At the HSE06@PBE level, orthorhombic MgSiN2 (Pna21) shows a calculated Eg of 5.50 eV. In the lab, it shows a band gap of 5.6 eV (wurtzite-type superstructure, orthorhombic, powder, X-ray absorption and emission spectroscopy).
According to PBE+D3(BJ), VHf2S2Se4 (C2/m) (remark: doubtful: a missing or small moment may come from starting with too little spin, or none) has a DOS near EF (about ±0.2 eV) of 0.576 states/eV per atom.
According to PET-MAD-S 1.6 (machine-learned potential), tetragonal WO3 (P4/nmm, tetragonal) (+1% uniaxial strain parallel to [110]) has an elastic strain energy of 1.968 meV per atom and a uniaxial stress (+ tensile, − compressive) of 4.410 GPa.
At the HSE06@PBE level, PbZrO3 (Amm2, orthorhombic) (+0.75% uniaxial strain parallel to [010]) shows a calculated direct gap Eg,dir of 3.948 eV.
At the PBE level, Cd2HgS3 (I-4m2, tetragonal) (remark: without LO-TO splitting) shows a highest phonon wavenumber at q = 0 (without LO–TO splitting) of 289 1/cm.
According to LDA, GaN (P6_3/mmc, hexagonal) has an energy difference ΔE with respect to the wurtzite phase of 582.1 meV per atom.
According to PBE, NaRb3H4 (Pmmm) (+0.5% uniaxial strain along [010]) has a unit-cell edge length a of 4.011 Å, a lattice parameter b of 5.867 Å, a lattice constant c of 8.226 Å, a density ρ of 2.431 g cm⁻³, an avg. NN distance rNN of 2.786 Å and a shortest Rb–neighbor distance in the first coordination shell of 2.804 Å.
At the LDA level, ordered Ge0.125Si0.875 (Amm2, orthorhombic) (+0.5% isotropic strain within the (100) plane) shows a reciprocal of the direction-averaged inverse hole effective mass of 0.204 m₀, an elastic strain energy of 0.693 meV per atom and a ⟨σ∥⟩ (tension positive) of 1.081 GPa.